Computed values

crystal	space group	system	method	remark	result	experimental value
AgAlMg2Se4	I-42m, No. 121	-	HISS	without LO-TO splitting	highest Γ-point phonon frequency 368 1/cm	-
BaPtSn2Si	I4mm	-	LDA+U	-	density of states N(E) averaged over approximately E_F ± 0.2 eV 0.298 states/eV per atom	-
ordered Mg0.25Zn0.75S	R3m, No. 160	keeping the MgZn3Se4 lattice	B1WC	-	calculated energy gap 2.61 eV	Mg0.25Zn0.75S (alloy, P63mc): band gap = 3.95 eV (film, 300 K, optical transmission)
BaAu2GeTe4	I222	-	LDA	doubtful: it relaxed to a cell whose proportions differ from the given one's by over 8%	volume 30.2 Å3/atom	-
CSi3	R-3m, No. 166	-	r²SCAN	without LO-TO splitting	highest Γ-point phonon frequency 767 1/cm	-
Si4GeSn3	Pmm2	at 1 GPa	GGA-PBEsol	-	lowest Γ-point phonon frequency excluding acoustic modes (imaginary reported as negative) 57.42 1/cm	-
Ru3SnTi2	P-3m1, No. 164	-	PET-OMat-S (machine-learned potential)	-	formation energy -0.61 eV atom⁻¹	-
Al8CoNi2Pt	C2/m, No. 12	-	r2SCAN-L	-	density of states N(E) averaged over approximately E_F ± 0.4 eV 0.339 states/eV per atom	-